First-principles data

We ran r2SCAN meta-GGA on Cd2 Ir1 Na3 O6 (C2/m) and found that its absolute local spin moment on Ir including SOC is 0.75 Bohr magnetons and its absolute local spin moment on O including SOC is 0.10 Bohr magnetons.
When Ba2 In3 Pt4 Sn1 (P-4m2) is calculated with r2SCAN meta-GGA, the enthalpy of formation is -0.81 eV/atom.
When Bi1 Zr2 (I4/mmm) is calculated with r2SCAN meta-GGA, the average atomic basin volume of zirconium from Bader analysis is 19.1 Å³ and the average atomic basin volume of bismuth from Bader analysis is 33.3 Å³.
We ran r2SCAN meta-GGA on LaRuRh2Ga4 (R-3m) and found that its interband ε<sub>2</sub> averaged over 800–2500 nm is 27.
We ran r2SCAN meta-GGA on Ge1 La2 P3 Pt4 (P-4m2) and found that its worst-axis resistivity scaling figure of merit ρ<sub>0</sub> × λ is 33.2 ×10⁻¹⁶ Ω m².
When Ca1 O6 Pb2 Te1 (P2<sub>1</sub>/c) is calculated with r2SCAN shifted to the HSE06 gap, the refractive index along the b axis at 589 nm is 2.20, the refractive index n for 589 nm light polarised at 22° to the c axis is 2.22 and the index of refraction at 13° to the a-axis for a wavelength of 589 nm is 2.25.
We ran r2SCAN+rVV10 on Ba4Sb2F (I4/mmm) and found that its interband contribution to ε<sub>2</sub> at 3 eV is 8.3 and its interband contribution to ε<sub>2</sub> at 5 eV is 5.6.
When Na4LiOsO6 (C2/m) is calculated with r2SCAN meta-GGA, the b-axis hole mass m<sub>h</sub>,b is 6.5 mₑ, the hole effective mass at 8° from the normal to the bc plane is 8.6 mₑ and the m* of holes at 8° from the c-axis is 32 mₑ.
We ran r2SCAN meta-GGA on Al1 Sr2 Zn2 (C2/m) and found that its shortest Zn–Zn bond length is 2.58 Å, its shortest Zn–Al bond length is 2.67 Å and its shortest Sr–Zn bond length is 3.24 Å.
When Al1 Ba2 Ga1 Zn6 (C2/m) is calculated with r2SCAN meta-GGA, the orbital-resolved DOS at E<sub>F</sub> for Ba 5d (eV⁻¹ per Ba atom) is 0.82, the orbital-resolved DOS at E<sub>F</sub> for Zn 3d (eV⁻¹ per Zn atom) is 0.009, the orbital-resolved DOS at E<sub>F</sub> for Ga 4s (eV⁻¹ per Ga atom) is 0.042, the orbital-resolved DOS at E<sub>F</sub> for Ga 4p (eV⁻¹ per Ga atom) is 0.48 and the orbital-resolved DOS at E<sub>F</sub> for Al 3p (eV⁻¹ per Al atom) is 0.49.
When Cs2Mn3InF12 (R-3m) is calculated with r2SCAN+U, the orbital-resolved DOS at E<sub>F</sub> for Mn 3d (eV⁻¹ per Mn atom) is 0.058, the orbital-resolved DOS at E<sub>F</sub> for In 5s (eV⁻¹ per In atom) is 0.00, the orbital-resolved DOS at E<sub>F</sub> for In 5p (eV⁻¹ per In atom) is 0.00 and the orbital-resolved DOS at E<sub>F</sub> for F 2p (eV⁻¹ per F atom) is 0.007.
When Nb1 Zn2 (P6<sub>3</sub>/mmc) is calculated with r2SCAN meta-GGA, the shortest Zn–Zn bond length is 2.43 Å and the shortest Nb–Zn bond length is 2.91 Å.
We ran r2SCAN meta-GGA on Ba1 Mg6 Sn2 (P4/mmm) and found that its electronic DOS at the Fermi energy is 0.26 per eV per atom.
We ran r2SCAN meta-GGA on Hf1 Sc5 (Amm2) and found that its enthalpy of formation is 0.03 eV/atom.
When Ag1 Si2 Sr1 Zn1 (I-4m2) is calculated with r2SCAN meta-GGA, the average net Bader charge per Sr atom is 1.38 e, the average net Bader charge per Ag atom is -0.41 e, the average net Bader charge per Zn atom is 0.14 e and the average net Bader charge per Si atom is -0.55 e.
When O6 Rb2 Sr2 W1 (C2/m) is calculated with r2SCAN meta-GGA, the enthalpy of formation is -2.52 eV/atom.
We ran r2SCAN+rVV10 on Ag2 Po1 Se3 (C2/c) and found that its volume-normalized absorption cross section of a small nanosphere in water (400–700 nm) is 14 μm²/μm³ and its volume-normalized absorption cross section of a small nanosphere in water (700–1350 nm) is 2.8 μm²/μm³.
When Ca4 Mg1 N8 Ta3 (R-3m) is calculated with r2SCAN meta-GGA, the worst-axis resistivity scaling figure of merit ρ<sub>0</sub> × λ is 30.1 ×10⁻¹⁶ Ω m².
When PbZrO<sub>3</sub> (lead zirconium oxide) (I4/mcm) is calculated with r2SCAN shifted to the HSE06 gap + spin-orbit coupling, the E<sub>onset</sub> (direct absorption, α = 1/μm) is 2.98 eV, the calculated energy difference ΔE (absorption onset minus band gap) is 0.20 eV, the E<sub>onset</sub> (direct absorption, α = 10/μm) is 4.03 eV, the direct-transition absorption coefficient α(589 nm) is 0.00 per μm and the ideal solar conversion efficiency of a 0.5 micron thick PV cell without phonon-assisted absorption is 4.2 %.
We ran r2SCAN meta-GGA on Ce1 N4 Y3 (Cmmm) and found that its orbital-resolved DOS at E<sub>F</sub> for Ce 5d (eV⁻¹ per Ce atom) is 0.20, its orbital-resolved DOS at E<sub>F</sub> for Ce 4f (eV⁻¹ per Ce atom) is 2.31, its orbital-resolved DOS at E<sub>F</sub> for Y 4d (eV⁻¹ per Y atom) is 0.19 and its orbital-resolved DOS at E<sub>F</sub> for N 2p (eV⁻¹ per N atom) is 0.038.
We ran r2SCAN+rVV10 on Cs2TmLuS4 (P-3m1) and found that its m* of holes parallel to the (001) plane is 0.71 mₑ and its effective mass of holes in the c direction is 24 mₑ.
When Al3 La3 Ru1 Si2 (P-62m) is calculated with r2SCAN meta-GGA, the interband contribution to ε<sub>2</sub> at 0.5 eV is 27, the interband contribution to ε<sub>2</sub> at 0.75 eV is 16, the interband contribution to ε<sub>2</sub> at 1 eV is 14, the interband contribution to ε<sub>2</sub> at 1.25 eV is 22, the interband contribution to ε<sub>2</sub> at 1.5 eV is 17 and the interband contribution to ε<sub>2</sub> at 2 eV is 21.
When Al4 Au1 Co1 Y2 (Amm2) is calculated with r2SCAN meta-GGA, the orbital-resolved DOS at E<sub>F</sub> for Y 4d (eV⁻¹ per Y atom) is 0.55, the orbital-resolved DOS at E<sub>F</sub> for Co 3d (eV⁻¹ per Co atom) is 0.76, the orbital-resolved DOS at E<sub>F</sub> for Au 5d (eV⁻¹ per Au atom) is 0.054 and the orbital-resolved DOS at E<sub>F</sub> for Al 3p (eV⁻¹ per Al atom) is 0.23.
When Co1 F6 K2 Zn1 (Fm-3m) is calculated with r2SCAN+U, the calculated E<sub>g</sub> is 3.95 eV.
We ran r2SCAN meta-GGA on Au2 Ga4 Y3 (C2/m) and found that its average atomic basin volume of yttrium from Bader analysis is 15.7 Å³, its average atomic basin volume of gold from Bader analysis is 28.3 Å³ and its average atomic basin volume of gallium from Bader analysis is 20.5 Å³.
When C3 Ca2 Na2 O9 (Amm2) is calculated with r2SCAN + spin-orbit coupling, the electronic band gap at the r2SCAN+SOC level is 5.44 eV. Experimentally, C3 Ca2 Na2 O9 (Amm2) has an optical gap of 6.05 eV (powder, UV cutoff edge in diffuse reflectance).
We ran r2SCAN meta-GGA on Hf4AlGeN2 (P-6m2) and found that its L* is 76, its CIE a* is 3, its colour coordinate b* is -3 and its CIE 1976 a,b chroma is 4.
When Al1 Cu1 In1 (P4/nmm) is calculated with r2SCAN meta-GGA (remark: metallic, and in good metals electrons carry most of the heat), the B/G is 1.82, the longitudinal wave velocity is 4.90 km s⁻¹, the transverse sound velocity is 2.76 km s⁻¹, the average sound velocity is 3.07 km s⁻¹, the Debye temp. is 348 K and the minimal lattice thermal conductivity (k<sub>min</sub>) is 0.84 W/m·K.
We ran HSE06 hybrid DFT on ScVO<sub>4</sub> (scandium orthovanadate) (Cmcm) and found that its calculated smallest valence-to-conduction band separation at the same k-point is 4.64 eV and its calculated E<sub>gap</sub> with SO coupling is 4.63 eV. In experiments on ScVO4 (I41/amd), the optical gap is 3.49 eV (77 K, lowest band of the luminescence excitation spectrum).
We ran r2SCAN+rVV10 on C<sub>12</sub>H<sub>10</sub>Dy<sub>2</sub>O<sub>16</sub> (P-1) and found that its energy separation ΔE to the next valence band is 0.00 eV.
When Bi1 Mn1 Nb1 O5 (P-1) is calculated with r2SCAN+U, the average atomic basin volume of bismuth from Bader analysis is 21.7 Å³, the average atomic basin volume of manganese from Bader analysis is 10.1 Å³, the average atomic basin volume of niobium from Bader analysis is 11.8 Å³ and the average atomic basin volume of oxygen from Bader analysis is 15.7 Å³.
When Ga1 Si2 V5 (I4/mcm) is calculated with r2SCAN meta-GGA, the V 3d electron count per atom (filled states) is 4.0, the centroid of the occupied V 3d PDOS (E<sub>F</sub> = 0) is -1.68 eV, the Si 3p electron count per atom (filled states) is 3.1, the centroid of the occupied Si 3p PDOS (E<sub>F</sub> = 0) is -3.47 eV, the Ga 4s electron count per atom (filled states) is 1.1 and the centroid of the occupied Ga 4s PDOS (E<sub>F</sub> = 0) is -7.36 eV.